Calculated properties

Task: estimate the DFT (r2SCAN) result for trigonal In₃PSb₂ (P3m1, no. 156).
Answer: ΔEf -0.2 eV atom⁻¹

Task: estimate the PBE+D3(BJ) result for triclinic AgAsCl₄ (P1̄, no. 2).
Answer: ΔEf -0.4 eV atom⁻¹

Q: What does DFT (PBEsol) give for tetragonal ordered Ca₀.₅Sr₀.₅TiO₃ (P4mm, no. 99)?
A: The ΔEf is -3.3 eV atom⁻¹.

Q: What does PET-MAD-S 1.6 (machine-learned potential) give for rhombohedral ordered Hg₀.₄Cd₀.₆S₀.₈Se₀.₂ (R3m, no. 160)?
A: The ΔEf is -0.6 eV atom⁻¹.

Q: What does SevenNet-0 (machine-learned potential) give for tetragonal PdNiPb (P4/nmm, no. 129)?
A: The ΔEf is 0.0 eV atom⁻¹.

Q: What does DFT (PBE) give for monoclinic HfNb₂GeO₈ (Cm, no. 8)?
A: The ΔEf is -2.5 eV atom⁻¹.

Task: estimate the PET-OMat-S (machine-learned potential) result for tetragonal ordered In₀.₅Al₀.₅BN₂ (P4̄m2, no. 115).
Answer: ΔEf -0.5 eV atom⁻¹

Task: estimate the DFT (PBE) result for tetragonal CuGe₂ (I4/mcm, no. 140) (starting from orthorhombic Fmmm) (remark: doubtful: it includes the strain energy of another functional's geometry).
Answer: ΔEf 0.2 eV atom⁻¹

Q: What does PET-MAD-S 1.6+D3(BJ) (machine-learned potential) give for rhombohedral Sn₃S₂Se₄ (R3, no. 146)?
A: The ΔEf is -0.5 eV atom⁻¹.

Task: estimate the LAK result for CsCl-type TiRu.
Answer: ΔEf -0.9 eV atom⁻¹
Measurements on it find a formation enthalpy of -154 kJ/mol, or -0.798 eV per atom (by calorimetry).

Task: estimate the DFT (PBEsol) result for Ta2Co (I4/mcm).
Answer: ΔEf -0.3 eV atom⁻¹

Q: What does DFT (LDA) give for rutile tin dioxide (starting from the rutile prototype)?
A: The ΔEf is -1.9 eV atom⁻¹.
When it is measured, the formation enthalpy is -580.7 kJ/mol (tetragonal, 298 K).

Q: What does DFT (PBE) give for tetragonal TmMn₂B₂C (I4/mmm, no. 139)?
A: The ΔEf is -0.3 eV atom⁻¹.

Task: estimate the PET-OMat-S (machine-learned potential) result for tetragonal MnFe₃PdNi₃ (P4mm, no. 99).
Answer: ΔEf 0.0 eV atom⁻¹

Q: What does DFT (PBEsol) give for trigonal InBPSb (P3m1, no. 156)?
A: The ΔEf is 0.1 eV atom⁻¹.

Q: What does AM05 give for YSc6AlN8 (Pm) (remark: doubtful: it includes the strain energy of another functional's geometry)?
A: The ΔEf is -2.0 eV atom⁻¹.

Task: estimate the WC result for trigonal InCuS₂ (P3m1, no. 156).
Answer: ΔEf -0.5 eV atom⁻¹
In the lab, InCuS2 (I-42d) shows a formation enthalpy of -222 kJ/mol (give or take 0.034, from 902 to 1,110 K, by Knudsen-cell mass spectrometry).

Q: What does r2SCAN+rVV10 give for Nb2WTiO8 (Pm) (remark: doubtful: it includes the strain energy of another functional's geometry)?
A: The ΔEf is -2.7 eV atom⁻¹.

Task: estimate the DFT (r2SCAN) result for Mn2AlGa2 (Cmmm) (remark: doubtful: it includes the strain energy of another functional's geometry).
Answer: ΔEf -0.1 eV atom⁻¹

Q: What does PET-OMat-S (machine-learned potential) give for trigonal AuCdSn₂ (P3̄m1, no. 164)?
A: The ΔEf is -0.1 eV atom⁻¹.

Task: estimate the DFT (r2SCAN) result for tetragonal ZnIn₂Se₄ (zinc indium selenide) (I4̄, no. 82).
Answer: ΔEf -0.8 eV atom⁻¹

Q: What does DFT (r2SCAN) give for BiAsSe4 (I41/a) (remark: doubtful: it includes the strain energy of another functional's geometry)?
A: The ΔEf is 0.0 eV atom⁻¹.

Task: estimate the DFT (PBEsol) result for monoclinic WTi₃Si₂Ge₂ (Pm, no. 6).
Answer: ΔEf -0.4 eV atom⁻¹

Task: estimate the DFT (PBE) result for rhombohedral MgPbSSe (R3m, no. 160).
Answer: ΔEf -0.9 eV atom⁻¹